{"formula": "RbLi2BiCl6", "sg": "R-3", "xc": "HISS", "theoretical energy band gap [eV]": 5.2}
{"formula": "AlPd2SrZn", "sg": "I-4m2, no. 119", "case": "(100) surface, film 8.3 angstroms in thickness", "xc": "r²SCAN", "theoretical energy band gap [eV]": 0.0}
{"formula": "Ba3As2O2Se6", "sg": "P-3m1", "xc": "B3LYP", "theoretical energy band gap [eV]": 1.9}
{"formula": "Heusler GaNi2Zr", "sg": "Fm-3m, no. 225", "case": "(110) surface, film 4.3 angstroms in thickness", "xc": "LDA (VWN)", "theoretical energy band gap [eV]": 0.0, "lab value": "bulk GaNi2Zr (Fm-3m): band gap 0 eV (a metal, no gap)"}
{"formula": "CoNb5PtRu5", "sg": "Imm2, no. 44", "xc": "GGA-PBEsol", "theoretical energy band gap [eV]": 0.0}
{"formula": "CCrNNb", "sg": "R3m, no. 160", "xc": "GGA-PBEsol", "theoretical energy band gap [eV]": 0.0}
{"formula": "O3PbSn", "sg": "R-3, no. 148", "case": "(11-20) surface, film 5.5 angstroms in thickness", "xc": "r²SCAN+rVV10", "theoretical energy band gap [eV]": 3.0, "lab value": "bulk O3PbSn (Fd-3m): band gap 2.8 eV (powder, UV-vis diffuse reflectance)"}
{"formula": "AlB2BiO6", "sg": "C2, no. 5", "xc": "LDA", "theoretical energy band gap [eV]": 4.0}